Computed values

Ag$_2$S (Cmcm, No. 63), -1% equibiaxial strain in (001) | RPBE (remark: without LO-TO splitting) | highest zone-center phonon frequency 283 cm-1
ordered Sn$_{0.25}$Ge$_{0.25}$Si$_{0.5}$O$_2$ (Cmm2, No. 35) | rigid-ion Morse (force field) (remark: without LO-TO splitting) | highest zone-center phonon frequency 985 cm-1
MgCl$_2$, freestanding sheet | AM05 (remark: without LO-TO splitting) | highest zone-center phonon frequency 402 cm-1
Si (Ia-3, No. 206), at 4.5 GPa | PBEsol (remark: without LO-TO splitting) | highest zone-center phonon frequency 504 cm-1; vs measured: Si (Fd-3m) at ambient pressure: highest zone-centre phonon = 520.9 cm⁻¹ (Raman)
Mg2TiMnO6 (P4/mmm) | PET-OMat-S (machine-learned potential) (remark: not the ground state; without LO-TO splitting) | highest zone-center phonon frequency 780 cm-1
Ag$_2$Mg (Immm, No. 71), uniaxial [001] strain of -1.5% | LDA (remark: without LO-TO splitting) | highest zone-center phonon frequency 244 cm-1
MoN (P6$_3$/mmc, No. 194), +2% equibiaxial strain in (0001) | r²SCAN (remark: without LO-TO splitting) | highest zone-center phonon frequency 581 cm-1
zinc blende ZnS (F-43m, No. 216), at 6 GPa | PBEsol (remark: without LO-TO splitting) | highest zone-center phonon frequency 313 cm-1; vs measured: ZnS (F-43m) at ambient pressure: highest zone-centre phonon = 277.5 cm⁻¹ (16 K, Raman scattering)
InS, freestanding sheet | WC (remark: without LO-TO splitting) | highest zone-center phonon frequency 297 cm-1
ordered Sn$_{0.5}$Ge$_{0.25}$Si$_{0.25}$O$_2$ (Pmmm, No. 47) | PBE (remark: without LO-TO splitting) | highest zone-center phonon frequency 846 cm-1
GeNBr, sheet, on the lattice of TiNBr | PET-OMat-S (machine-learned potential) (remark: without LO-TO splitting) | highest zone-center phonon frequency 713 cm-1
BaHCl (P6$_3$/mmc, No. 194) | PET-OMAD-S (machine-learned potential) (remark: without LO-TO splitting) | highest zone-center phonon frequency 907 cm-1
B2 CoHf | LDA (remark: doubtful; without LO-TO splitting) | highest zone-center phonon frequency 176 cm-1
SiGe (P-6m2), +1.6% uniaxial strain along [11-20] | PBE (remark: without LO-TO splitting) | highest zone-center phonon frequency 463 cm-1; vs measured: Si0.5Ge0.5 (diamond-type random alloy, Fd-3m): highest zone-centre phonon = 490 cm⁻¹ (film, 300 K, Raman scattering)
SnMgN$_2$ (I-42d, No. 122) | PET-OMAD-S+D3(BJ) (machine-learned potential) (remark: without LO-TO splitting) | highest zone-center phonon frequency 649 cm-1
ordered PbS$_{0.5}$Se$_{0.5}$ (R-3m, No. 166) | PET-OMAD-S (machine-learned potential) (remark: without LO-TO splitting) | highest zone-center phonon frequency 179 cm-1
zinc blende InP, under +3.6% shear between [110] and [001] | PET-OMAD-S (machine-learned potential) (remark: without LO-TO splitting) | highest zone-center phonon frequency 299 cm-1; vs measured: unstrained InP (zinc blende (B3), F-43m): highest zone-centre phonon = 306.9 cm⁻¹ (confocal micro-Raman)
BiKO$_3$ (R-3c, No. 167) | PBE (remark: doubtful: the smearing may have much effect on the result; without LO-TO splitting) | highest zone-center phonon frequency 569 cm-1
alpha-NiS (P63/mmc), +2.4% biaxial strain in the (0001) plane | PBEsol (remark: without LO-TO splitting) | highest zone-center phonon frequency 282 cm-1; vs measured: unstrained NiS (R3m): highest zone-centre phonon = 370 cm⁻¹ (Raman)
Pd$_2$Ba (Fd-3m, No. 227), cell parameters taken from CaPd$_2$ | PET-OMat-S (machine-learned potential) (remark: without LO-TO splitting) | highest zone-center phonon frequency 244 cm-1
LiRuIn2 (Fm-3m), +1.5% biaxial strain in the (110) plane | SevenNet-0 (machine-learned potential) (remark: without LO-TO splitting) | highest zone-center phonon frequency 252 cm-1
MoSeTe, freestanding sheet, in-plane strain: +3%, biaxial | Stillinger-Weber (force field) (remark: without LO-TO splitting) | highest zone-center phonon frequency 380 cm-1
NiPt$_3$GeSi$_3$ (Pm, No. 6) | PET-OMat-S (machine-learned potential) (remark: without LO-TO splitting) | highest zone-center phonon frequency 415 cm-1
ordered InP$_{0.5}$As$_{0.5}$ (P-4m2, No. 115) | PBEsol (remark: without LO-TO splitting) | highest zone-center phonon frequency 296 cm-1
Al$_2$TaTi (P4/mmm, No. 123) | PET-OMat-S (machine-learned potential) (remark: without LO-TO splitting) | highest zone-center phonon frequency 305 cm-1
wurtzite AlN (P63mc) | PBE (remark: without LO-TO splitting) | highest zone-center phonon frequency 707 cm-1; vs measured: AlN (F-43m): highest zone-centre phonon = 646 cm⁻¹ (film, infrared spectroscopic ellipsometry)
ordered Sc$_{0.5}$In$_{0.5}$N (P4/mmm, No. 123) | WC (remark: without LO-TO splitting) | highest zone-center phonon frequency 508 cm-1
TiSiC$_2$ (P3m1, No. 156), +2.4% equibiaxial strain in (0001) | PBE (remark: without LO-TO splitting) | highest zone-center phonon frequency 800 cm-1
ordered In$_{0.25}$Ga$_{0.25}$Al$_{0.5}$N (Cm, No. 8) | PBEsol (remark: without LO-TO splitting) | highest zone-center phonon frequency 710 cm-1
h-MgO (P6$_3$/mmc, No. 194), initialized in the wurtzite phase | LDA (remark: without LO-TO splitting) | highest zone-center phonon frequency 558 cm-1; vs measured: MgO (rocksalt, Fm-3m): highest zone-centre phonon = 401 cm⁻¹ (powder, IR absorption)
Cd$_2$CaAs$_2$ (P-3m1, No. 164) | PET-OMAD-S (machine-learned potential) (remark: without LO-TO splitting) | highest zone-center phonon frequency 188 cm-1
ZnPbMg$_2$Te$_4$ (R3m, No. 160) | MACE-MPA-0 (machine-learned potential) (remark: without LO-TO splitting) | highest zone-center phonon frequency 248 cm-1